Crystal, Space group, System, experiment, Functional, Total magnetic moment per atom [Bohr magnetons per atom]
cattierite (cobalt disulfide), -, at 3 GPa, "CoS2 (Pa-3) at ambient pressure: saturation moment per atom = 0.2933 μB (single crystal, 4.2 K, magnetization)", hybrid DFT (HSE06), 0.33
manganese metagermanate ilmenite, -, +2.4% biaxial strain parallel to (0001), -, DFT (PBE), 0.00
Ni9Fe2Mn, Cmmm, "biaxially strained by +3% in the (100) plane, cell otherwise fixed", -, LAK, 1.39
Pt3Co5Fe2, P3m1, -, -, DFT (PBE), 1.45